Calculated properties

Crystal  Space group  System  measured  Functional  Remark  Result
Mo1 O3 Y1  #62  -  -  CHGNet 0.3.0 (machine-learned potential)  not the ground state  V/N 13.0 Å³ per atom
Al1 Cl6 Cs2 Li1  #225  +0.75% (111) biaxial strain  -  vdW-DF-cx  -  minimum optical phonon frequency ω_min at the Γ point (imaginary modes negative) 62.52 cm⁻¹
CsInTe2  I-4m2  -  CsInTe2 (C2/c): volume 42.56 Å³/atom (293 K, diffraction)  DFT-LDA  -  V/N 37.0 Å³ per atom
Ru  #166  -  Ru (hexagonal, P63/mmc): band gap 0 eV (a metal, no gap)  HISS  -  computed E_gap 0.00 eV
Au1 In2 Nb1  #123  in the NbCuIn2 lattice  -  r²SCAN  -  electrical resistivity at 300 K 9.2 μΩ-cm
Ca1 Sb1 Sr1  #139  -  -  BEEF-vdW  -  E_form -0.93 eV atom⁻¹
Ge1 Nb1 Ti1  #139  -  -  r²SCAN  -  c-axis resistivity scaling figure of merit (ρ0λ) 15.74 10⁻¹⁶ Ω m²; ΔE relative to P-62m 46.46 meV atom⁻¹
Rh3 Y2 Zn1  #166  -  -  r²SCAN  -  electronic DOS in a window of about ±0.2 eV centered on the Fermi energy 0.553 states/eV per atom; free-carrier plasma energy averaged over all directions 4.152 eV; Drude plasma frequency for light polarized in the basal plane 3.869 eV; intraband plasma frequency ωp (E ∥ c) 4.666 eV; bulk resistivity × MFP, directional mean 13.63 10⁻¹⁶ Ω m²; basal-plane ρλ 15.13 10⁻¹⁶ Ω m²
Zr4Ge2CN  P-3m1  on the lattice of Zr4Sn2CN  -  HSE  -  computed E_gap 0.00 eV
SrAgO2  C2/m  -  -  r²SCAN  -  V/N 15.4 Å³ per atom
LaAlGa2O6  R-3  -  -  GGA-PBEsol  -  elastic Debye temperature θD 514.5 K
LiNO2  Imm2  -  LiNO2 (phase not stated): formation enthalpy -372.4 kJ/mol (298 K)  DFT-LDA  -  E_form -1.19 eV atom⁻¹